PET-OMAD-S (machine-learned potential) predicts that tungsten monophosphide (WP) in #187 has a volume of 14 Å³ per atom. In the lab, WP (Pnma) shows a volume of 14.39 Å³/atom (diffraction).
PBE gives stannic sulfide (SnS2) in #227 a volume of 24 Å³ per atom.
PBEsol predicts that TiMo5 in #10 has a volume of 15 Å³ per atom.
PBEsol predicts that In2GaAlO6 in #146 has a volume of 11 Å³ per atom.
PBEsol predicts that Li4SiGeO6 in Cm has a volume of 10 Å³ per atom.
PET-MAD-S 1.6 (machine-learned potential) predicts that Ga5P4As in Cm has a volume of 21 Å³ per atom.
PBEsol gives SnSiGe2 in #25 a volume of 25 Å³ per atom.
PBEsol gives Hf2TiZrO8 in #111 a volume of 11 Å³ per atom.
PBEsol gives Cd4MgZn3Se3Te5 in #6 a volume of 29 Å³ per atom.
PBEsol predicts that rutile germanium(IV) oxide has a volume of 9 Å³ per atom. As measured, GeO2 (P42/mnm) has a volume of 9.20 Å³/atom (diffraction).
MACE-MPA-0 (machine-learned potential) gives Mg2ZnO3 in #139 a volume of 10 Å³ per atom.
MACE-MPA-0 (machine-learned potential) gives anatase titanium(IV) oxide in #141 a volume of 12 Å³ per atom. In experiments on TiO2 (I41/amd), the volume is 11.17 Å³/atom (diffraction).
PBE gives MgScAg2 in P4/mmm a volume of 20 Å³ per atom.
LDA predicts that HfZr2Ti3NiAl2 in Amm2 has a volume of 17 Å³ per atom.
PET-OMat-S (machine-learned potential) predicts that MnS in Fm-3m has a volume of 15 Å³ per atom. Measurements on MnS (F-43m) find a volume of 21.95 Å³/atom (diffraction).
PET-MAD-S 1.6 (machine-learned potential) gives AuCuAl2 in #11 a volume of 16 Å³ per atom.